Computed values

thortveitite-type Cd2As2O7 (space group C2/m)
functional: r²SCAN
cell volume per atom: 13.8 Å³/atom
expt.: volume 13.55 Å³/atom (293 K, diffraction)

Cd5OS4 (space group P2_1)
functional: r2SCAN+rVV10
cell volume per atom: 22.9 Å³/atom

Na2BaTa2O7 (space group I4/mmm)
functional: r²SCAN
cell volume per atom: 13.6 Å³/atom

B-phase vanadium(IV) oxide
functional: r2SCANh
cell volume per atom: 11.3 Å³/atom
expt.: volume 11.42 Å³/atom (diffraction)

D03 Fe3Ga
functional: r²SCAN
cell volume per atom: 12.2 Å³/atom
expt.: Fe3Ga (Pm-3m): volume 12.45 Å³/atom (diffraction)

barium chloride iodide (space group Pnma)
functional: r2SCAN+rVV10
cell volume per atom: 39.7 Å³/atom

Ta2GaN (space group P6_3/mmc)
functional: r²SCAN
cell volume per atom: 13.6 Å³/atom

SmAgF4 (space group P-6)
functional: r²SCAN
cell volume per atom: 13.5 Å³/atom